Simulation summary

Compound	Space group	System	Method	Volume [Å³/atom]	experiment
Ni3Sb	P63/mmc	+1.5% biaxial strain in the (0001) plane	DFT (r2SCAN)	12.7	unstrained Ni3Sb (Pmmn): volume = 13.02 Å³/atom (diffraction)
IrCu2Al3	Cmmm	+1.2% biaxial strain in the (001) plane	DFT (r2SCAN)	13.2	-
In	I-43d	-	DFT (r2SCAN)	26.5	In (I4/mmm): volume = 25.49 Å³/atom (diffraction)
BaSrTi2O6	Fm-3m	+2.4% biaxial strain in the (110) plane	rigid-ion Morse (force field)	12.9	-